Computed values

| Compound | Space group | System | expt. | Theory | Remark | Result |
|---|---|---|---|---|---|---|
| RbCrMo2O8 | P-3m1 | - | - | hybrid DFT (HSE06) | - | theoretical E_g (direct) 4.30 eV |
| SrCaCuO3 | Imm2 | - | - | DFT (r2SCAN) | - | V/N 13.5 Å^3/atom |
| CaLa3Bi2 | Immm | - | - | DFT (r2SCAN) | - | ΔH_f -0.85 eV per atom |
| La2SnGe2 | P4/mbm | - | - | DFT (PBEsol) | - | net spin moment 0.00 Bohr magnetons per atom |
| BaZn2N2 | I41/amd | - | - | DFT (r2SCAN) | - | V/N 18.3 Å^3/atom |
| PdAu2In3 | Cmcm | - | - | DFT (r2SCAN) | - | net spin moment 0.00 Bohr magnetons per atom |
| CrMoO3 | R-3 | element: Mo | - | PBEsol+U+V | - | average linear-response Hubbard U 4.54 eV; average metal–ligand intersite Hubbard V from linear response 0.95 eV; d character of the VBM (PBEsol+U+V) 59 % |
| Co3S2Br2 | P-4m2 | - | - | r2SCAN+rVV10 | - | ΔH_f -0.53 eV per atom |
| Li4CoTiO6 | P2/m | - | - | r2SCAN+U | - | net spin moment 0.00 Bohr magnetons per atom |
| TiWNi2B2 | Pmn21 | - | - | DFT (r2SCAN) | - | ΔH_f -0.59 eV per atom |
| LiMn6Bi6 | P-62m | - | - | DFT (r2SCAN) | - | largest atom-resolved magnetic moment 4.14 μ_B; spontaneous magnetization 0.93 T; spin polarization ratio at the Fermi energy (absolute value) 12 %; energy change from FM to the most stable non-FM ordering 77 meV per magnetic atom |
| La3Mn2Fe3O12 | R3 | - | - | DFT (r2SCAN) | the magnetic order is undecided | largest atom-resolved magnetic moment 4.15 μ_B; spontaneous magnetization 0.15 T; energy change from FM to the most stable non-FM ordering -164 meV per magnetic atom |
| monoclinic GeAs | C2/m | - | - | r2SCAN+rVV10 | - | V/N 23.6 Å^3/atom |
| LiUN2 | I41/amd | - | volume 13.31 Å³/atom (diffraction) | DFT (PBE) | - | V/N 13.2 Å^3/atom |
| Zr2CI2 | P-3m1 | - | - | r2SCAN+rVV10 | - | ΔH_f -1.07 eV per atom |
| NiMn2S3 | P63/mcm | - | - | DFT (r2SCAN) | - | largest atom-resolved magnetic moment 4.24 μ_B; spontaneous magnetization 0.00 T; energy change from FM to the most stable non-FM ordering -20 meV per magnetic atom |